{"compound": "Sn2GeSiO8", "space_group": "I-4", "method": "r²SCAN", "remark": "doubtful", "harmonic mean of the directional hole effective masses [mₑ]": 9.033}
{"compound": "Mn9PtNi2", "space_group": "P4/mmm", "method": "LDA", "remark": "not the ground state; doubtful", "calculated energy band gap [eV]": 0.00}
{"compound": "NbSSe", "space_group": "R3m", "method": "PBE+D3(BJ)", "DOS near EF (about ±0.2 eV) [states/eV per atom]": 0.854, "⟨vF⟩ [10⁵ m/s]": 2.476}
{"compound": "zinc-blende copper monochloride", "space_group": "F-43m", "system": "uniaxial strain ε = +4.5% along [110]", "method": "r²SCAN", "remark": "without LO-TO splitting", "maximum zone-center phonon frequency (no LO-TO splitting) [1/cm]": 175, "experiment": "unstrained CuCl (F-43m): highest zone-centre phonon = 173 cm⁻¹ (single crystal, 80 K, Raman)"}
{"compound": "InN (indium mononitride)", "space_group": "Fm-3m", "system": "in the unit cell of YN", "method": "r²SCAN", "polycrystalline shear modulus in the Voigt-Reuss-Hill approximation [GPa]": 57.68, "aggregate Young's modulus Y (VRH) [GPa]": 140.8, "C11 [GPa]": 111.7, "C12 [GPa]": 70.06, "C44 [GPa]": 110.7}
{"compound": "Sn3GeS4", "space_group": "Cm", "method": "SevenNet-l3i5 (machine-learned potential)", "remark": "doubtful: it includes the strain energy of another functional's geometry", "formation energy [eV per atom]": -0.38}
{"compound": "Pt2CuAl", "space_group": "P4/mmm", "method": "PBE", "DOS near EF (about ±0.2 eV) [states/eV per atom]": 0.188, "⟨vF⟩ [10⁵ m/s]": 6.018}
{"compound": "RuO2", "space_group": "P42/mnm", "method": "WC", "DOS near EF (about ±0.2 eV) [states/eV per atom]": 0.554}